Simulation summary

Formula  Symmetry  Case  Theory  Remark  Calculated least direct gap [eV]  measured
diopside (CaMgSi2O6)  C2/c  -  RPBE  -  4.91  -
beta-ruthenium tetraphosphide  P-1, no. 2  using the r²SCAN-relaxed structure  CAM-B3LYP  -  4.91  band gap = 0.64 eV (h, triclinic, powder, 400 to 550 K, thermal gap, twice the resistivity activation energy, resistivity vs temperature)
orthorhombic rubidium tetrachlorocuprate(II)  Cmce, no. 64  -  r2SCANh  -  2.61  -
β-caesium sulphate  -  -  HSE06  -  6.84  -
ThO2  Fm-3m  -  GGA-PBE  -  4.54  band gap = 5.75 eV
monoclinic cadmium metasilicate  -  -  rev-vdW-DF2  -  2.66  band gap = 5.1 eV (powder, 10 K, synchrotron UV-VUV luminescence excitation edge)
orthorhombic B2 Cs1 Nb1 O6  Pmn2$_1$, no. 31  -  HSEsol  -  5.15  -
orthorhombic Ag2 Ba1 S4 Sn1  I222, no. 23  using the r²SCAN-relaxed structure  PBE0  -  2.63  -
orthorhombic Cs2 Hg1 Se2  Pbam, no. 55  -  LAK  -  2.27  optical gap = 3.0 eV (at an unstated temperature, by diffuse reflectance, on a powder)
monoclinic BGSe  Pc, no. 7  -  HSE06+D3  -  2.67  band gap = 2.73 eV
K3Ta2AsS11  Cc  -  MS2  -  2.30  optical gap = 2.21 eV (powder, electronic absorption spectroscopy)
orthorhombic I3 K1 O13 V2  Ima2, no. 46  using the r²SCAN-relaxed structure  r2SCAN0  -  3.72  -
cubic rubidium tetrahydridoborate  F-43m, no. 216  -  r2SCANh  -  7.32  -
monoclinic zinc diarsenide  -  using the r²SCAN-relaxed structure  an optimally tuned hybrid with spin-orbit coupling  -  0.95  band gap = 1.05 eV (monoclinic, exciton optical spectroscopy)
alpha-tricadmium diphosphide  -  using the r²SCAN-relaxed structure  HISS  -  1.00  band gap = 0.53 eV (300 K)
demicheleite-(Br) (bismuth thiobromide)  Pnma, no. 62  -  B3LYP  it relaxed far from the starting structure  2.98  BiSBr (Pnma): smallest direct gap = 2.03 eV (film, photothermal deflection spectroscopy)
tetragonal I4 S1 Tl6  P4/mnc, no. 128  at the r2SCAN+rVV10 geometry  an optimally tuned hybrid with spin-orbit coupling  -  2.19  band gap = 2.1 eV
hexagonal dipraseodymium trioxide  -  using the r²SCAN-relaxed structure  DD-r2SCANH  4f levels left out  6.36  -
KGaSnSe4  I222  -  HSE06  -  2.83  KGaSnSe4 (γ, cubic, Pa-3): band gap = 2.1 eV
monoclinic S3 Sn1 Tl2  C2/m, no. 12  -  HSE06  -  1.70  band gap = 1.44 eV (monoclinic)
tetragonal barium dioxide  -  -  HSE06  -  3.72  -
tetragonal iron trigallide  P4$_2$/mnm, no. 136  using the r²SCAN-relaxed structure  HISS  -  1.63  -
monoclinic Nb2 O15 Pb2 Se4  C2/c, no. 15  using the r²SCAN-relaxed structure  HISS  -  4.37  -
orthorhombic zinc silicon nitride  Pna2$_1$, no. 33  using the r²SCAN-relaxed structure  LC-ωPBE  -  10.69  -
orthorhombic Cd1 Cs1 Se3 Y1  Cmcm, no. 63  at the r2SCAN+rVV10 geometry  DD-RSH-CAM with spin-orbit coupling  -  3.71  optical gap = 2.54 eV (for light along the 11.1 Å axis, at an unstated temperature, by optical absorption, on a single crystal)
rock-salt BaTe  Fm-3m  on the r2SCAN+rVV10 structure  B3LYP  -  3.20  -
Cu3SbSe3  Pnma  on the r2SCAN structure  LC-ωPBE  -  5.74  -
cubic lithium zinc phosphide  F-43m, no. 216  using the r²SCAN-relaxed structure  an optimally tuned hybrid with spin-orbit coupling  -  2.64  -
triclinic Ag1 Bi1 P2 S6  P-1, no. 2  -  r2SCAN0  -  3.15  band gap = 1.7 eV (powder, 295 K, diffuse reflectance)
tetragonal barium copper sulfide fluoride  P4/nmm, no. 129  using the r²SCAN-relaxed structure  CAM-B3LYP  -  5.64  optical gap = 3.2 eV (at about 300 K)
Ba3Tb2P4S16  Pbcn  on the r2SCAN structure  CAM-B3LYP  4f levels left out  6.32  -
spinel zinc iron oxide  -  structure optimized with r2SCAN+U  r2SCAN0  -  4.36  smallest direct gap = 2.3 eV (spinel, optical)